Computed values

orthorhombic tridymite (SiO2) (C2221), +1% biaxial strain in the (100) plane by rigid-ion Morse (force field) → volume per atom 15.6 Å³ per atom; vs experiment: unstrained SiO2 (C2221): volume 15.08 Å³/atom (diffraction)
K2PtCl6-type WRb2Cl6 by DFT-PBEsol → volume per atom 26.6 Å³ per atom; vs experiment: volume 27.42 Å³/atom (293 K, diffraction)
Ge2Si (Imm2, No. 44), -1.5% uniaxial strain along [001] by DFT-PBEsol → volume per atom 21.6 Å³ per atom
MgZnSn2As4 (I-4) by r2SCAN+D3(BJ)-ATM → volume per atom 26.1 Å³ per atom
Li4Zn4AsP3 (Cm) by DFT (r2SCAN) → volume per atom 15.4 Å³ per atom
VSb2 (vanadium diantimonide) (I4/mcm, No. 140) by MACE-MPA-0 (machine-learned potential) → volume per atom 20.3 Å³ per atom; vs experiment: volume 20.18 Å³/atom (293 K, diffraction)
CaTiO3 (Imma) by DFT (LDA) → volume per atom 10.8 Å³ per atom; vs experiment: CaTiO3 (Pnma): volume 11.17 Å³/atom (298 K, diffraction)
Cu3Sc3SiGe2 (P-62m, No. 189) by optPBE-vdW → volume per atom 16.3 Å³ per atom
AgK2Sb (Cmcm, No. 63) by DFT (LDA) → volume per atom 31.2 Å³ per atom; vs experiment: AgK2Sb (C2221): volume 33.97 Å³/atom (diffraction)
chalcopyrite AISe by r2SCAN+SOC → volume per atom 28.1 Å³ per atom; vs experiment: volume 27.27 Å³/atom (diffraction)
Ga2AgLiS4 (I-4, No. 82) by DFT-PBEsol → volume per atom 20.3 Å³ per atom
Co3N (P6322) by DFT (r2SCAN) → volume per atom 9.5 Å³ per atom
InGa3As3Sb (P3m1) by DFT (r2SCAN) → volume per atom 25.7 Å³ per atom
CdZn3Se2Te2 (R3m), +2.25% uniaxial strain along [11-20] by DFT (r2SCAN) → volume per atom 27.4 Å³ per atom
rock-salt CdS (Fm-3m), -1% biaxial strain in the (001) plane by SCAN+rVV10 → volume per atom 19.8 Å³ per atom; vs experiment: unstrained CdS (F-43m): volume 24.81 Å³/atom (diffraction)
CdSb2 (Pna21, No. 33) by DFT-PBEsol → volume per atom 35.1 Å³ per atom